Calculated properties

When Si4W3 [I4/mmm, tetragonal] is calculated with DFT-PBEsol, the average volume per atom is 14 A^3/atom.

When A15 V3Ir [Pm-3n] is calculated with DFT (r2SCAN), the average volume per atom is 13 A^3/atom. Experiment gives it a volume of 13.70 Å³/atom (diffraction).

When Ag2Br4CsLi [I222, orthorhombic] is calculated with PET-OMAD-S (machine-learned potential), the average volume per atom is 31 A^3/atom.

We ran DFT-PBEsol on Fe2NiSi [Imm2, orthorhombic] and found that its average volume per atom is 11 A^3/atom.

When TiNbMoAl [P4mm] is calculated with hybrid DFT (HSE06), the average volume per atom is 16 A^3/atom.

When B2 YZn (at 2 GPa) is calculated with DFT (LDA), the average volume per atom is 20 A^3/atom. Measurements on YZn (Pm-3m) at ambient pressure find a volume of 22.56 Å³/atom (diffraction).

When Hg2Mg2STe3 [Pmm2, orthorhombic] is calculated with PBEsol0+SOC, the average volume per atom is 30 A^3/atom.

We ran DFT-PBEsol on Hf3InTi2 [Cmmm, orthorhombic] and found that its average volume per atom is 20 A^3/atom.

When Sc2ZnZr [P4mm, tetragonal] is calculated with vdW-DF3-opt2, the average volume per atom is 21 A^3/atom.

We ran hybrid DFT (HSE06) on Sc2ZrZnC [P4/mmm] and found that its average volume per atom is 18 A^3/atom.

We ran DFT-PBEsol on SSeY2 [R3m, rhombohedral] and found that its average volume per atom is 22 A^3/atom.

When OPYZn [P4/nmm, tetragonal] is calculated with DFT-PBEsol, the average volume per atom is 16 A^3/atom.

When Au3Mg4Nb2Pd3 [I4/mmm, tetragonal] is calculated with PET-OMat-S (machine-learned potential), the average volume per atom is 17 A^3/atom.

We ran hybrid DFT (HSE06) on AlCo2Ta [Fm-3m, cubic] and found that its average volume per atom is 13 A^3/atom.

We ran DFT (r2SCAN) on AgGeSn [F-43m, cubic] and found that its average volume per atom is 23 A^3/atom.

We ran r2SCAN+D4 on zincblende BeSe and found that its average volume per atom is 17 A^3/atom.